First-principles data

Hartree-Fock gives cubic perovskite TlNiF$_{3}$ ((110) biaxial strain, ε = -1%) (remark: doubtful: the result may have an error that comes from the set-up or the analysis) a largest single-site spin moment (m$_{max}$) of 1.916 Bohr magnetons.
PBEsol+SOC predicts that Ba$_{2}$MnO$_{3}$ [No. 164] (external pressure of 8 GPa) has a largest single-site spin moment (m$_{max}$) of 4.409 Bohr magnetons and a largest single-atom μ$_{orb}$ (magnitude) of 0.001 Bohr magnetons.
r²SCANh gives LaCuF6 [R-3m] (on the lattice of AcCuF6) a largest single-site spin moment (m$_{max}$) of 1.206 Bohr magnetons.
rMGGAC predicts that C$_{6}$H$_{23}$N$_{3}$NiO$_{7}$S [No. 2] has a largest single-site spin moment (m$_{max}$) of 1.716 Bohr magnetons.
rVV10 predicts that C4H12CuN2O6 [C2/c] has a largest single-site spin moment (m$_{max}$) of 0.608 Bohr magnetons.
PBEsol gives La$_{2}$ScFeO$_{6}$ [No. 187] a largest single-site spin moment (m$_{max}$) of 3.905 Bohr magnetons.
HSE06 gives Zn$_{2}$V$_{3}$MnO$_{8}$ [No. 166] ((0001) biaxial strain, ε = -0.75%) a largest single-site spin moment (m$_{max}$) of 4.017 Bohr magnetons.
PBEsol+U+SOC predicts that KTmO$_{2}$ [No. 166] has a largest single-site spin moment (m$_{max}$) of 1.775 Bohr magnetons and a largest single-atom μ$_{orb}$ (magnitude) of 2.878 Bohr magnetons.
SOGGA11 predicts that HMnOCl [No. 36] has a largest single-site spin moment (m$_{max}$) of 4.526 Bohr magnetons.
PBEsol+SOC gives silver hexachlororhenate(IV) [No. 225] a largest single-site spin moment (m$_{max}$) of 2.112 Bohr magnetons and a largest single-atom μ$_{orb}$ (magnitude) of 0.071 Bohr magnetons.
r2SCAN predicts that NpB6 [P4/mmm] has a largest single-site spin moment (m$_{max}$) of 3.917 Bohr magnetons.
LDA predicts that cesium hexachlororhenate(IV) [No. 225] has a largest single-site spin moment (m$_{max}$) of 1.669 Bohr magnetons.
r2SCAN predicts that Mn$_{2}$Cr$_{3}$AlS$_{8}$ [No. 166] has a largest single-site spin moment (m$_{max}$) of 4.270 Bohr magnetons.
rev-vdW-DF2 predicts that CuP$_{2}$CrSe$_{6}$ [No. 5] has a largest single-site spin moment (m$_{max}$) of 2.828 Bohr magnetons.
SCAN predicts that BaRuO$_{4}$ [No. 141] (at the lattice parameters of CaRuO$_{4}$) has a largest single-site spin moment (m$_{max}$) of 0.903 Bohr magnetons.
r2SCAN gives Ag2CoSiTe4 [I-42m] (+2.4% biaxial strain in the (001) plane, other dimensions held) a largest single-site spin moment (m$_{max}$) of 2.360 Bohr magnetons, an E$_{strained}$ − E$_{unstrained}$ of 9.779 meV atom⁻¹ and a ⟨σ$_{∥}$⟩ (tension positive) of 2.188 GPa.
PBE+U gives Sb$_{6}$CrP$_{2}$O$_{16}$ [No. 5] a largest single-site spin moment (m$_{max}$) of 2.890 Bohr magnetons.
PBEsol+SOC gives thallium manganese trifluoride [No. 221] a largest single-site spin moment (m$_{max}$) of 4.475 Bohr magnetons and a largest single-atom μ$_{orb}$ (magnitude) of 0.001 Bohr magnetons. Experiment gives it an ordered moment of 4.9 μB (for Mn, neutron powder diffraction).
PBEsol gives vanadium monotelluride [No. 63] ((001) biaxial strain, ε = -1%) a largest single-site spin moment (m$_{max}$) of 1.903 Bohr magnetons, an E$_{strained}$ − E$_{unstrained}$ of 1.127 meV atom⁻¹ and a ⟨σ$_{∥}$⟩ (tension positive) of -0.830 GPa.
r2SCAN predicts that ScVO3 [Pnma] (+1% uniaxial strain along [010]) has a largest single-site spin moment (m$_{max}$) of 1.593 Bohr magnetons, an E$_{strained}$ − E$_{unstrained}$ of 0.624 meV atom⁻¹ and a σ$_{uniaxial}$ (tensile > 0) of 1.935 GPa.
PBEsol gives Ca2LaRuO6 [No. 2] (remark: doubtful: differences from other cells or methods may come from unequal k-meshes, smearings or other settings) a largest single-site spin moment (m$_{max}$) of 1.502 Bohr magnetons.
AK13 gives Ba$_{2}$CuSi$_{2}$O$_{7}$ [No. 113] a largest single-site spin moment (m$_{max}$) of 0.682 Bohr magnetons.
HSE06 predicts that C$_{6}$H$_{23}$N$_{3}$NiO$_{7}$Se [No. 2] (at the lattice parameters of C$_{6}$H$_{23}$N$_{3}$NiO$_{7}$S) has a largest single-site spin moment (m$_{max}$) of 1.730 Bohr magnetons.
LDA predicts that CrB-type manganese monoboride ((010) plane strained biaxially by +1.6%, remaining dimensions unchanged) (remark: doubtful: the pseudopotential, basis or grid may have caused an error) has a largest single-site spin moment (m$_{max}$) of 1.962 Bohr magnetons.